rhombohedral Lu2PBi(11-20) surface (R-3m), 8.0 Å film | PBE | density of states within about 0.2 eV of the Fermi level: 0.289 states/eV per atom
rhombohedral C (R-3m) | LDA | volume: 9.0 Å³/atom [measured: C (Fd-3m): volume 5.67 Å³/atom (313 K, diffraction)]
β-InSe (P63/mmc), sheet, 2 layers | LDA | calculated smallest direct gap: 0.975 eV [measured: InSe (P63/mmc): band gap 1.34 eV (as the energy of the lowest free exciton, at 17 K, by optical absorption, on a single crystal)]
tetrataenite (NiFe), (110)-oriented surface, 8.8 Å film | PBE (remark: doubtful: it includes the strain energy of another functional's geometry) | surface energy: 2.38 J/m2
ZnWO4 (P2/c), (001) surface, 12.3 Å film | WC (remark: doubtful: it includes the strain energy of another functional's geometry) | surface energy: 1.10 J/m2
monoclinic Pt2Pd3 (C2/m) | MACE-MPA-0 (machine-learned potential) | lowest optical phonon at the zone centre (negative if imaginary): 85.19 cm⁻¹
wurtzite MgSe(10-10) surface (P63mc), 11.0 Å film | LDA | calculated band gap: 2.63 eV [measured: bulk MgSe (zinc blende, F-43m): band gap 4.05 eV (300 K)]
baddeleyite (ZrO2), (001)-oriented surface, 5.2 Å film | HSE06@PBE | electron affinity: 2.43 eV [measured: ZrO2 (phase not stated): electron affinity 2.4 eV]
hexagonal TaWN2(11-20) surface (P-6m2), 8.7 Å film | r2SCAN+SOC (remark: doubtful: it includes the strain energy of another functional's geometry) | surface energy: 2.29 J/m2
Li3Ga2AlO6 (C2/m), (100) surface, 4.3 Å film | HSE06@PBE | ionization potential: 6.19 eV
tetragonal Ba2SrTi3O9 (P4mm), neutral O vacancy (VO) (site 6 of 6), 30-atom cell, from the pure elements | PBE | formation energy: 5.15 eV
t-HfO2, Ta-for-Hf substitution (TaHf), 1 in 8 | revPBE | net spin moment of the cell: 1 μB | largest spin moment on one atom: 0.698 μB
orthorhombic ordered Mg0.2Cd0.2Hg0.6S(100) surface (Imm2), 8.3 Å film | r²SCAN | ionization potential: 6.00 eV
Mo3Sn (P63/mmc), (0001) surface, 7.0 Å film | PW91 | work function: 4.71 eV
Sn2S3Se (Ima2), Sb substituting for Sn (next to 5 S and 1 Se), 1 in 8 | PBE | calculated gap between filled and empty levels: 0.000 eV
1T-SnSSe, atomically thin sheet, 1 layer | PBE+D3(BJ) (remark: doubtful) | ionization potential: 5.97 eV
monoclinic ordered Ge0.5Si0.5O2 (P21/c) | PBE | lattice constant a: 5.169 Å | lattice constant b: 4.370 Å | lattice constant c: 5.169 Å
Li3Mo2AlO6 (C2/m), (100) surface, 4.5 Å film | PBE | density of states within about 0.2 eV of the Fermi level: 0.705 states/eV per atom
tetragonal ordered Zr0.5Hf0.5N (P4/mmm) | PBE (remark: doubtful: it includes the strain energy of another functional's geometry) | formation energy: -1.86 eV/atom
MgZnO2 (Cmmm), (010) surface, 3.9 Å film | PBE | surface energy: 3.11 J/m2
monoclinic Ti5SnN6 (C2/m) | PBE | lattice constant a: 15.86 Å | lattice constant b: 3.050 Å | lattice constant c: 5.396 Å
cubic Cu2O(111) surface (Pn-3m), 9.8 Å film | MACE-MPA-0 (machine-learned potential) | surface energy: 0.78 J/m2
orthorhombic WTiO4(100) surface (Imm2), 6.0 Å film | revPBE | ionization potential: 3.67 eV
orthorhombic Hg2PbSn (Cmmm) | PET-OMAD-S (machine-learned potential) (remark: doubtful: it relaxed to a cell whose proportions differ from the given one's by over 8%) | formation energy: 0.02 eV/atom
orthorhombic CoFe(010) surface (Cmmm), 16.1 Å film | PBE | work function: 4.91 eV
tetragonal MnSi2(101) surface (I4/mcm), 7.2 Å film | PW91 (remark: doubtful) | calculated band gap: 0.00 eV
monoclinic ordered Hf0.2Zr0.8N (C2/m), O-for-N substitution (ON) (site 1 of 3), 1 in 15 | PBEsol | density of states within about 0.4 eV of the Fermi level: 0.330 states/eV per atom
PbTe, (010) film, about 8 Å thick, with S for the outermost Te | LDA | electron affinity: 4.49 eV
ZnO | PBE | lattice constant a: 3.287 Å | lattice constant c: 5.306 Å [measured: a = 3.249, c = 5.205 Å (wurtzite, synthetic)]
rhombohedral Ta3Co2WMo3 (R3) | PBE | density of states within about 0.4 eV of the Fermi level: 0.958 states/eV per atom | spin polarisation near the Fermi level: -3.28 % | largest spin moment on one atom: 1.371 μB | energy of mixing from TaWMo and TaCoMo in the P3m1 structure: 10.97 meV/atom
Si(001) surface, 9.5 Å film, hydrogen-capped | PBE | electron affinity: 3.67 eV
Nb4V2C3 (C2/m), W substituting for V, 12.5% W | r2SCAN+D3(BJ)-ATM+SOC | density of states within about 0.4 eV of the Fermi level: 0.475 states/eV per atom